Computed values

At the PBEsol level, CsCl-type thorium monophosphide shows a volume of 21.6 Å³/atom. Experimentally, ThP (Fm-3m) has a volume of 24.69 Å³/atom (diffraction).
According to PET-MAD-S 1.6 (machine-learned potential), β-ZrSi (Cmcm) has a volume of 17.7 Å³/atom. Experiment gives it a volume of 17.49 Å³/atom (diffraction).
According to MEAM (force field), CoNi2Al3 (P-3m1) has a volume of 12.0 Å³/atom.
According to LDA, SeS2 (C2) has a volume of 21.5 Å³/atom.